Simulation summary

Calculations on Hf4InSnN2 (space group P-6m2) with PBEsol+SOC yield a density of states N(E) averaged over approximately EF ± 0.2 eV of 0.375 states/eV per atom. Calculations on Cd₂YSnN (space group P4/mmm) with vdW-DF3-opt1 (remark: doubtful: it includes the strain energy of another functional's geometry) yield a ΔEf of -0.36 eV/atom. With TM, we obtain for BaRh₂Sn (space group R-3m) a density of states N(E) averaged over approximately EF ± 0.2 eV of 0.724 states/eV per atom and a mean Fermi speed of 4.182 10⁵ m/s. With HSE06, we obtain for Mg₂Ag₂Ga₂SeS₅ (space group P1) a crystal density of 3.916 g/cm3, a nearest-neighbor distance averaged over all atoms of 2.354 Å, an a of 6.922 Å, a cell parameter along the b axis of 6.931 Å, a lattice constant c of 7.014 Å and an average distance between Se and its 4 nearest neighbours of 2.555 Å. Calculations on Ti6PdPt (space group Pm-3) with PBEsol yield a longitudinal wave speed cL in a polycrystal of 5.452 km s⁻¹, an aggregate shear-wave velocity VS of 2.643 km s⁻¹ and a ΘD (elastic) of 354.5 K. Calculations on LuInS₂ (space group P6₃/mmc) (with the lattice vectors of ScInS₂) with LC-ωPBE yield a theoretical bandgap of 4.79 eV. Calculations on Co₃Ge (space group I4/mmm) with N12 yield a mean atomic volume of 10.8 Å³ per atom. With r2SCAN, we obtain for α-quartz SiO2 (space group P3221) (at 1.5 GPa) (remark: without LO-TO splitting) a highest-frequency Γ mode without LO–TO splitting of 1162 cm⁻¹. Experiment gives SiO2 (P3221) at ambient pressure a highest zone-centre phonon of 1157 cm⁻¹ (1.5 K, infrared reflectivity fit).